Crystal  Symmetry  Case  Theory  Remark  Result  measured
SnSiO4  Cmmm  -  HSE03  -  theoretical VBM–CBM gap 3.31 eV  -
orthorhombic Sn₂CdPb₃Te₆  Cmmm, #65  -  r2SCAN meta-GGA  -  formation energy per atom -0.40 eV/atom  -
monoclinic BiSb₃SeTe₅  Cm, #8  -  r2SCAN+D3(BJ)  -  conduction-band effective mass 0.13 m_e  -
In2Al4As4BiP  P3m1  at 3 GPa  r2SCAN meta-GGA  -  lattice parameter a 4.077 angstrom; unit-cell parameter c 20.36 angstrom; density 4.971 g/cm^3; mean nearest-neighbor separation 2.466 angstrom; minimum first-shell coordination distance d_min of Al 2.331 angstrom; maximum first-shell Al–neighbour separation r_max 2.693 angstrom  -
B2 AlTi  -  -  AM05  -  theoretical VBM–CBM gap 0.00 eV  AlTi (P4/mmm): band gap = 0 eV (metallic, no gap)
tetragonal ordered Ba₀.₅Ca₀.₅TiO₃  P4/mmm, #123  in the SrCaTi₂O₆ lattice  DFT (PBEsol)  -  mean nearest-neighbor separation 2.075 angstrom; avg. NN distance at the Ba site (12 neighbors) 2.787 angstrom  -
FePd  Pm-3m  -  DFT (PBEsol)  not the ground state  formation energy per atom 0.11 eV/atom  -
ordered Cd₀.₅Mg₀.₅Cl₂  -  2D form  PBE+D3(BJ)  -  E_vac − E_VBM 8.16 eV  -
ordered Sn₀.₅Ge₀.₅S  -  2D form, in the SnGeSe₂ lattice  DFT (PBEsol)  doubtful  electron affinity 3.31 eV  -
trigonal SnIn₆Au₂  P-3m1, #164  (0001) biaxial strain, ε = -2.4%  r2SCAN meta-GGA  -  average in-plane stress (tensile positive) -2.555 GPa  -
tetragonal ordered In₀.₇₅Ga₀.₂₅Te  I-42m, #121  -  DFT (PBEsol)  -  mean atomic volume 29.7 A^3/atom  -
LaAlSi  I41md  -  DFT (PBEsol)  doubtful: it includes the strain energy of another functional's geometry  formation energy per atom -0.70 eV/atom  -